Formula  Symmetry  experiment  Theory  Result
UCa3O6  R-3  UCa3O6 (P21): volume = 14.16 Å³/atom (diffraction)  DFT-HSE06  mean atomic volume 15.2 A^3/atom
Sn2ZnCaAs4  I-4  -  r2SCAN+rVV10  heat of formation -0.35 eV per atom